orthorhombic CaBi₂O₄ [Fdd2], (010) surface, 8.9-Å-thick slab by HSE12s -> calculated direct gap Eg,dir 3.447 eV
Zr3Ti2N5 [Immm] by r2SCAN+D3(BJ)+SOC -> formation enthalpy -1.97 eV per atom
tetragonal Zr₂Au₂AlGa [P4̄m2] by PBEsol -> conduction-band effective mass 0.34 m_0
cubic CoPtSi [F4̄3m] by r2SCAN -> density of electronic states g(E) within roughly 0.2 eV on either side of the Fermi level 0.434 states/eV per atom, average electron speed at the Fermi level 6.681 10⁵ m/s
cubic MgPtAs [F4̄3m], neutral As-on-Pt antisite defect (As_Pt), supercell of 48 atoms by PBEsol+SOC (remark: doubtful) -> density of electronic states g(E) within roughly 0.4 eV on either side of the Fermi level 0.370 states/eV per atom
ReO3 [P6/mmm], (10-10) surface, 9.3 Å film by r2SCAN -> calculated electronic band gap 0.00 eV [expt.: bulk ReO3 (Pm-3m): band gap = 0 eV (a metal, no gap)]
monoclinic ZnSnAsSb [Cc], (010) surface, 12.9-Å-thick slab by PBEsol -> calculated electronic band gap 0.17 eV
orthorhombic MgPdAg₆ [Fmmm] by PBEsol -> density of electronic states g(E) within roughly 0.4 eV on either side of the Fermi level 0.321 states/eV per atom
orthorhombic ScRh₆Ga₅ [Cmmm], (010) surface, 6.4-Å-thick slab by MS0 -> density of electronic states g(E) within roughly 0.2 eV on either side of the Fermi level 0.550 states/eV per atom
La₆In₂N, thin (111)-oriented layer, about 12 Å thick, orientation given in the ordered crystal's axes, with iron in place of the outermost indium by vdW-DF -> net magnetization 0.20 μ_B/atom
Zn2Hg3SeTe4 [C2] by WC (remark: doubtful: it includes the strain energy of another functional's geometry) -> enthalpy of mixing ΔH_mix from the I4̄ end members Zn₅SeTe₄ and Hg₅SeTe₄ 4.232 meV per atom
monoclinic ordered WS₁.₅Te₀.₅ [C2/m], 2D form, 1L nanosheet by LDA (remark: doubtful: it includes the strain energy of another functional's geometry) -> formation enthalpy -0.75 eV per atom
tetragonal Au₅SiSb [P4/mmm], neutral Au-on-Si antisite defect (Au_Si), 28-atom cell, chemical potentials of the pure elements by WC (remark: doubtful: it includes the strain energy of another functional's geometry) -> E_f 0.97 eV
rhombohedral ordered Rb₂Se₀.₅Te₀.₅ [R3̄m], (112̄0) surface, 8.7-Å-thick slab by PET-MAD-S 1.6 (machine-learned potential) -> surface energy γ 0.24 J/m^2
Cd4HgS3Se2 [R3m] by HLE16 -> directionally averaged hole effective mass (harmonic mean) 0.563 m_0
beta-TeO₃ by RS-DDH -> calculated max. energy gap near EF 3.435 eV, calculated ε(lowest unoccupied) − ε(highest occupied) 3.435 eV [expt.: band gap = 3.1 eV (reanalysis of a published diffuse reflectance spectrum)]